{"compound": "(100)-oriented rubidium germanium trichloride surface", "space_group": "P2_1/m", "system": "16.4 Å thick", "expt.": "bulk RbGeCl3 (P21/m): optical gap = 3.9 eV (powder, UV-visible absorption edge)", "method": "HSE06@PBE", "calculated energy gap [eV]": 4.7}